Q: What does SCAN give for Hf$_{5}$Al$_{2}$C$_{3}$ (R-3m, no. 166) (remark: doubtful)?
A: The DOS within ~0.2 eV of E$_{F}$ is 0.233 states/eV per atom.

Task: estimate the DFT-PBEsol result for NaFeNb$_{2}$O$_{6}$ (P4/mmm, no. 123) (5 GPa) (remark: doubtful: the cells may be in different spin or electronic states, so their differences needn't come from the stated change).
Answer: DOS within ~0.2 eV of E$_{F}$ 0.609 states/eV per atom, electron spin polarization in an energy window around E$_{F}$ -74.88 % and max. atomic spin moment m$_{s}$ 3.401 μ_B

Q: What does DFT-PBE give for TiTaNbCo$_{9}$ (P4mm, no. 99) (biaxially strained by +1.6% in the (100) plane, cell otherwise fixed)?
A: The average nearest-neighbor distance ⟨d$_{NN}$⟩ is 2.564 angstrom, the minimum first-shell coordination distance d$_{min}$ of Ta is 2.576 angstrom and the distance from tantalum to the furthest atom in its first coordination sphere is 2.616 angstrom.

Task: estimate the DFT-PBEsol result for InAl$_{5}$N$_{5}$Sb (P3m1, no. 156).
Answer: cell volume per atom 13.5 Å^3/atom

Q: What does PET-MAD-S 1.6 (machine-learned potential) give for Ta$_{3}$Ti$_{2}$V$_{2}$C$_{7}$ (R-3m, no. 166) (biaxially strained by +1.5% in the (11-20) plane)?
A: The cell volume per atom is 10.4 Å^3/atom.

Q: What does PBE+U give for LiMg$_{3}$Gd$_{4}$Cd$_{4}$ (Amm2, no. 38)?
A: The total magnetic moment per atom is 2.69 μB/atom.

Q: What does DFT (LDA) give for a sheet of Hf4ZrS10 (+3% uniaxial strain in its plane, at right angles to a shortest lattice vector)?
A: The in-plane transverse strain is -0.472 %.

Task: estimate the PET-OMat-S (machine-learned potential) result for Nb$_{3}$WO$_{8}$ (C2/m, no. 12) (biaxially strained by -2.25% in the (001) plane).
Answer: cell volume per atom 12.1 Å^3/atom

Q: What does DFT (LDA) give for Mo$_{9}$PtTiCu (P4mm, no. 99) (fixed Mo$_{9}$PtNiCu cell)?
A: The DOS within ~0.4 eV of E$_{F}$ is 0.873 states/eV per atom.

Task: estimate the DFT-PBEsol result for In$_{6}$P$_{5}$As (P3m1, no. 156).
Answer: ΔH$_{f}$ -0.20 eV per atom

In the lab, LaTiO3 (Pnma) shows an ordered moment of 0.57 μB (for Ti, at a low temperature, by neutron diffraction, on a powder).
Task: estimate the DFT (r2SCAN) result for LaTiO$_{3}$ (P3m1, no. 156).
Answer: DOS within ~0.2 eV of E$_{F}$ 0.417 states/eV per atom, electron spin polarization in an energy window around E$_{F}$ 100 % and max. atomic spin moment m$_{s}$ 0.930 μ_B

Task: estimate the DFT-PBEsol result for rutile WO$_{2}$ (P4$_{2}$/mnm, no. 136) (biaxially strained by -1.2% in the (001) plane).
Answer: strain perpendicular to the (001) plane 0.847 %

Q: What does PET-MAD-S 1.6 (machine-learned potential) give for Ba₂HfZrTe₆ (No. 164)?
A: The lowest Γ-point phonon frequency excluding acoustic modes (imaginary reported as negative) is -46.79 cm^-1.

Q: What does rigid-ion Morse (force field) give for TiSnSi2O8 (P-4m2)?
A: The cell volume per atom is 21.2 Å^3/atom.

Task: estimate the rSCAN result for ordered CdS$_{0.5}$Se$_{0.5}$ (P3m1, no. 156) (biaxially strained by -1% in the (0001) plane).
Answer: calculated E$_{g}$ 1.04 eV

Task: estimate the r²SCAN+D3(BJ) result for NbOCl$_{3}$ (P4$_{2}$/mnm, no. 136) (4.5 GPa).
Answer: average electron effective mass 0.99 m_0

Measurements on InI (Cmcm) find a formation enthalpy of -116 kJ/mol, or -0.601 eV/atom (298 K).
Q: What does SCAN give for InI (Cmcm)?
A: The ΔH$_{f}$ is -0.64 eV per atom.

Q: What does DFT-PBE give for a sheet of NbWTe4 (+1% biaxial strain in its plane)?
A: The lowest Γ-point phonon frequency excluding acoustic modes (imaginary reported as negative) is 66.31 cm^-1.

Task: estimate the DFT (r2SCAN) result for a freestanding sheet of Al$_{5}$InTe$_{3}$Se$_{3}$ (ε$_{biax}$ = +1% in plane) (remark: doubtful).
Answer: conduction band minimum below the vacuum level 3.58 eV

Task: estimate the r²SCAN+D3(BJ) result for InSbSe$_{3}$ (R3m, no. 160) (biaxially strained by -0.75% in the (0001) plane).
Answer: cell volume per atom 26.1 Å^3/atom

Q: What does DFT-PBEsol give for CoNiSi4 (C2/m) (-3.6% uniaxial strain along [100])?
A: The a is 12.06 angstrom, the length of lattice vector b is 3.789 angstrom, the c is 6.611 angstrom, the ρ is 5.117 g cm⁻³, the average nearest-neighbor distance ⟨d$_{NN}$⟩ is 2.267 angstrom and the minimum first-shell coordination distance d$_{min}$ of Ni is 2.272 angstrom.

Task: estimate the DFT-PBE result for Cd$_{7}$S$_{5}$Se$_{2}$ (R3m, no. 160).
Answer: calculated E$_{g}$ 0.64 eV

Task: estimate the MEAM (force field) result for FePd (P6$_{3}$/mmc, no. 194) (+5.4% shear, axes [1-100] and [0001]).
Answer: strain energy 3.583 meV/atom and τ 1.709 GPa

Task: estimate the MACE-MPA-0 (machine-learned potential) result for Bi$_{4}$As (I4/mmm, no. 139) (remark: doubtful: it relaxed to a cell whose proportions differ from the given one's by over 8%).
Answer: cell volume per atom 29.5 Å^3/atom

Task: estimate the DFT-PBE result for NaY$_{2}$CuS$_{4}$ (Cmcm, no. 63).
Answer: hole effective mass m$_{h}$* harmonically averaged over directions 0.667 m_0

Task: estimate the PET-OMAD-S (machine-learned potential) result for MoWN2 (P-6m2) (P-6m2 order with 6% unlike pairs).
Answer: cell volume per atom 9.9 Å^3/atom

In experiments on WO3 (P4/ncc) at ambient pressure, the volume is 13.74 Å³/atom (diffraction).
Q: What does MACE-MPA-0 (machine-learned potential) give for WO$_{3}$ (P4/ncc, no. 130) (8 GPa)?
A: The cell volume per atom is 13.2 Å^3/atom.

Task: estimate the DFT-PBEsol result for Hf$_{2}$Zr$_{2}$C$_{3}$N (R-3m, no. 166) (biaxially strained by -0.5% in the (0001) plane).
Answer: DOS within ~0.2 eV of E$_{F}$ 0.161 states/eV per atom, strain energy 1.142 meV/atom and average in-plane stress (σ$_{xx}$ + σ$_{yy}$)/2 (tensile > 0) -2.816 GPa

Q: What does DFT-PBEsol give for MnZnSe$_{2}$ (C2/m, no. 12) (biaxially strained by -1% in the (001) plane)?
A: The distance from zinc to the furthest atom in its first coordination sphere is 2.638 angstrom and the strain perpendicular to the (001) plane is 0.968 %.

In experiments on InP (F-43m), the band gap is 1.3 eV (300 K).
Task: estimate the GLLB-SC result for zinc-blende InP (F-43m, no. 216).
Answer: calculated smallest direct gap 1.467 eV

Q: What does DFT-PBE give for PdP$_{2}$ (C2/c, no. 15)?
A: The ΔH$_{f}$ is -0.46 eV per atom.

Q: What does DFT-PBE give for Ti$_{2}$ScAlO$_{6}$ (P4/mmm, no. 123)?
A: The DOS within ~0.2 eV of E$_{F}$ is 0.582 states/eV per atom, the electron spin polarization in an energy window around E$_{F}$ is 100 % and the max. atomic spin moment m$_{s}$ is 1.081 μ_B.